Computed values

Compound & Space group & System & Functional & Remark & Result & expt. \\
\hline
SnNb$_3$Se$_6$S$_2$ & - & nanosheet & WC & - & density of states within about 0.4 eV of the Fermi level 0.499 states/eV per atom & - \\
CdMgSe$_2$ & P3m1 & P incorporated on the Se sublattice (P$_\text{Se}$) (next to 1 Cd and 3 Mg), 25% P & PBE0 & doubtful & net spin moment of the cell 0.375 μB; largest spin moment on one atom 0.222 μB & - \\
Ni$_3$Zr$_3$Sb$_4$ & I$\bar{4}$3d & Sn incorporated on the Sb sublattice (Sn$_\text{Sb}$), 6.25% Sn & r²SCAN & - & lattice constant a 9.097 Å; mean distance from the doped site to its 3 nearest neighbours 2.548 Å; change in volume per atom 0.115 % & - \\
Mn$_3$Cd$_2$Te$_5$ & R3m & (11$\bar{2}$0) surface, 9.0 Å film & PBEsol & not the ground state & surface energy 0.3 J/m² & - \\
FeS & P4/nmm & - & r²SCAN+rVV10 & - & density of states within about 0.4 eV of the Fermi level 0.539 states/eV per atom & - \\
LiSbTe$_2$ & R$\bar{3}$m & (11$\bar{2}$0) surface, 8.5 Å film & HSE06 & - & theoretical band gap 1.1 eV & - \\
SrHCl & P4/nmm & - & PET-OMat-S (machine-learned potential) & - & volume 20 Å³ per atom & volume 19.50 Å³/atom (diffraction) \\
orthorhombic perovskite TiBaO$_3$ & - & - & HSE06 & - & theoretical widest gap near the Fermi level 3.853 eV; theoretical gap between filled and empty levels 3.853 eV & TiBaO3 (tetragonal, P4mm): band gap 3.3 eV \\
ZrN & - & film, in (10$\bar{1}$0) orientation,, about 8 Å thick & r²SCAN & - & work function 3.6 eV & - \\
SnGeSe$_2$ & P2$_1$/m & nanosheet, 2 layers & HSE06@PBE & - & theoretical smallest direct gap 1.358 eV & - \\
CoNb$_4$Si & P4/mcc & - & AM05 & - & density of states within about 0.4 eV of the Fermi level 0.895 states/eV per atom & - \\
Hf$_2$CSn MAX phase & - & N incorporated on the C sublattice (N$_\text{C}$), 25% N & rSCAN & - & density of states within about 0.4 eV of the Fermi level 0.344 states/eV per atom & - \\